| formula | space group | system | theory | volume [Å³ per atom] | experiment |
|---|---|---|---|---|---|
| rhombohedral AlBP2 | R3m, No. 160 | - | SCAN | 15.9 | - |
| cubic BiSnBaNaO6 | F-43m, No. 216 | - | MACE-MPA-0 (machine-learned potential) | 14.8 | - |
| trigonal AlGaInP3 | P3m1, No. 156 | (0001) biaxial strain, ε = +1% | r²SCAN | 22.5 | - |
| orthorhombic Sn2Ag3Au3 | Amm2, No. 38 | (001) biaxial strain, ε = -3.6% | LDA | 17.5 | - |
| Ti2PtNiSi4 | Pm | - | MACE-MPA-0 (machine-learned potential) | 14.7 | - |
| rhombohedral InSbSe3 | R3m, No. 160 | (0001) biaxial strain, ε = +1.5% | rVV10 | 27.7 | - |
| hexagonal Ir5La | P6/mmm, No. 191 | - | PW91 | 18.1 | volume 17.68 Å³/atom (diffraction) |
| B1 LiCl | - | (001) biaxial strain, ε = +2% | PBE | 17.6 | unstrained LiCl (Fm-3m): volume 17.00 Å³/atom (diffraction) |
| orthorhombic ordered Sr5Ge1.5Si1.5 | F222, No. 22 | - | PET-OMAD-S (machine-learned potential) | 31.3 | - |
| trigonal ordered NbS1.5Se0.5 | P-3m1, No. 164 | P-3m1 chemical order, 5% hetero-pairs | PBE+D3(BJ) | 19.4 | - |
| monoclinic ordered AgInSe0.5Te1.5 | C2, No. 5 | (001) biaxial strain, ε = +1.2% | PET-MAD-S 1.6+D3(BJ) (machine-learned potential) | 32.0 | - |
| monoclinic Ga2NiS4 | C2/m, No. 12 | +0.5% uniaxial strain parallel to [010] | rev-vdW-DF2 | 19.5 | - |
| monoclinic Sn5MgO6 | Pm, No. 6 | at 2.5 GPa | PBE+D3(BJ) | 16.8 | - |
| monoclinic WZrSi4 | C2/m, No. 12 | - | PBE | 15.2 | - |
| trigonal MoNbS3Se | P3m1, No. 156 | at 0.5 GPa | PBE+D3(BJ) | 18.4 | - |
| orthorhombic NiPtFe2 | Pmmm, No. 47 | - | EAM (force field) | 11.8 | - |
| TaNbC2 | P4/mmm | at 2.5 GPa | PBEsol | 10.9 | - |
| hexagonal ordered ZrRuAs0.5P0.5 | P-6, No. 174 | - | PBEsol | 15.5 | - |
| trigonal ordered Ta0.5Nb0.5N | P3m1, No. 156 | - | PBEsol | 12.8 | - |
| orthorhombic Ti2VHfO8 | Pmm2, No. 25 | - | MACE-MPA-0+D3(BJ) (machine-learned potential) | 10.0 | - |
| tetragonal Al2YScO6 | I-42m, No. 121 | - | r²SCAN | 9.7 | - |
| In3AlN4 | Pm | -0.75% uniaxial strain along [010] | PET-MAD-S 1.6 (machine-learned potential) | 14.1 | - |
| chalcopyrite CdGeAs2 | I-42d | - | MACE-MPA-0 (machine-learned potential) | 26.3 | - |
| SrTiNi2Bi2 | R3m | - | vdW-DF-cx | 22.2 | - |